tetragonal As1 Cu1 Ga2 S2 in #119 by DFT (r2SCAN) => volume 20.0 Å³/atom
tetragonal Bi1 Sb1 U1 in #129, (100)-plane biaxial strain: +2.4% by SevenNet-0 (machine-learned potential) => volume 29.3 Å³/atom
tetragonal ditungsten boride (W2B) in #140, under 3 GPa pressure by r2SCAN+SOC => volume 12.2 Å³/atom; vs experiment: W2B (I4/mcm) at ambient pressure: volume 12.26 Å³/atom (diffraction)
hexagonal Al1 La1 Ni1 in #189, (0001)-plane biaxial strain: +1.6% by DFT (PBEsol) => volume 19.6 Å³/atom
AlPS2Se2 in P1 by AM05 => volume 24.8 Å³/atom
trigonal F9 Mn1 Ti2 in #164 by DFT (PBEsol) => volume 15.2 Å³/atom
monoclinic Ag3 Pd2 Sn1 in #5 by hybrid DFT (HSE06) => volume 17.2 Å³/atom
rocksalt cadmium telluride by rMS-RPBEl => volume 28.1 Å³/atom; vs experiment: CdTe (F-43m): volume 34.01 Å³/atom (diffraction)
C2H3AuClN in P21/m by r2SCAN+rVV10 => volume 13.3 Å³/atom
triclinic C8H12O4 in #2, under 8 GPa pressure by r2SCAN+D3(BJ) => volume 6.4 Å³/atom; vs experiment: C8H12O4 (P-1) at ambient pressure: volume 8.83 Å³/atom (296 K, diffraction)
trigonal Mo1 S2 Se4 Sn2 in #156 by r2SCAN+rVV10 => volume 23.5 Å³/atom
CuInBr4 in C2/m, +1.2% biaxial strain in the (100) plane by r2SCAN+D3(BJ) => volume 27.1 Å³/atom